Calculated properties

1. FeCoPtNi5 (space group Pmm2): PET-OMat-S (machine-learned potential) bulk modulus B 192 GPa
2. half-Heusler LiInSn: MACE-MPA-0 (machine-learned potential) bulk modulus B 31 GPa
3. TaVAl<sub>6</sub> (space group Cmmm): PET-OMAD-S (machine-learned potential) bulk modulus B 126 GPa
4. ordered Rb0.25K0.75I (space group Cmmm), cell parameters taken from RbTl3I4: HSE06 bulk modulus B 12 GPa
5. Au3PSe4 (space group Pmn21): PET-OMAD-S (machine-learned potential) bulk modulus B 41 GPa
6. NiPtGe<sub>4</sub> (space group P2<sub>1</sub>2<sub>1</sub>2): MACE-MPA-0 (machine-learned potential) bulk modulus B 111 GPa
7. Ba<sub>2</sub>SbBr (space group R-3m): PBEsol+D3(BJ) bulk modulus B 29 GPa
8. AlW5 (space group C2/m): EAM (force field) bulk modulus B 231 GPa
9. MoPt<sub>3</sub> (space group R-3m): HISS bulk modulus B 290 GPa
10. Cu<sub>2</sub>MnSiS<sub>3</sub>Se (space group Cm): r²SCAN bulk modulus B 79 GPa
11. LaAuSe<sub>2</sub> (space group Pnnm): MACE-MPA-0 (machine-learned potential) bulk modulus B 41 GPa
12. Na<sub>3</sub>TaSeTe<sub>3</sub> (space group R3m): GGA-PBEsol bulk modulus B 19 GPa
13. Li<sub>2</sub>MgCdBi<sub>2</sub> (space group P-4m2): GGA-PBEsol bulk modulus B 35 GPa
14. Ir<sub>3</sub>Pt<sub>2</sub>Ni (space group C2/m): r²SCAN bulk modulus B 314 GPa
15. Li<sub>2</sub>SrCrO<sub>4</sub> (space group I-42m): LC-ωPBE bulk modulus B 91 GPa
16. Cr<sub>4</sub>GaTe<sub>4</sub>Se<sub>4</sub> (space group F-43m): SevenNet-0 (machine-learned potential) bulk modulus B 38 GPa
17. YRuAu (space group Imma): PET-OMat-S (machine-learned potential) bulk modulus B 130 GPa
18. Hg4SSeTe2 (space group I-4): Stillinger-Weber (force field) bulk modulus B 49 GPa
19. Ca<sub>2</sub>Rh<sub>3</sub>P (space group R-3m): PET-OMat-S (machine-learned potential) bulk modulus B 119 GPa
20. LiPbBr<sub>3</sub> (space group Pm-3m): GGA-PBEsol bulk modulus B 21 GPa
21. CrIr2Te4 (space group C2/m): PET-OMat-S (machine-learned potential) bulk modulus B 58 GPa
22. Sc2Co2Al (space group Immm): GGA-PBEsol bulk modulus B 125 GPa
23. IrMn<sub>8</sub> (space group I4/mmm): SevenNet-l3i5 (machine-learned potential) (remark: not the ground state) bulk modulus B 334 GPa
24. GeNiSi (space group Pnma): PET-OMat-S (machine-learned potential) bulk modulus B 119 GPa
25. PtIr<sub>3</sub>Al<sub>4</sub> (space group Im-3m): MACE-MPA-0 (machine-learned potential) (remark: doubtful: the cell is unstable against strain in DFT) bulk modulus B 241 GPa
26. In2HfC (space group P63/mmc): GGA-PBEsol bulk modulus B 104 GPa
27. SrNiPdGe (space group P-6m2): SevenNet-0 (machine-learned potential) bulk modulus B 64 GPa
28. SbGaN<sub>2</sub> (space group P-3m1), constrained to the AlGaN<sub>2</sub> lattice: GGA-PBEsol bulk modulus B 578 GPa
29. AgGaS2 (space group P-4m2), on the lattice of AgGaSe2: r²SCAN bulk modulus B 32 GPa [measured: unstrained AgGaS2 (I-42d): bulk modulus = 72.2 GPa (average of published measurements)]
30. AlPTe<sub>2</sub>Se<sub>2</sub> (space group P1): MACE-MPA-0 (machine-learned potential) bulk modulus B 18 GPa
31. Na<sub>3</sub>CaYSe<sub>4</sub> (space group P-43m): PET-OMat-S (machine-learned potential) bulk modulus B 34 GPa
32. Mg2SnCdS4 (space group C2/m), on the lattice of Mg2SnCdSe4: PET-MAD-S 1.6 (machine-learned potential) bulk modulus B 38 GPa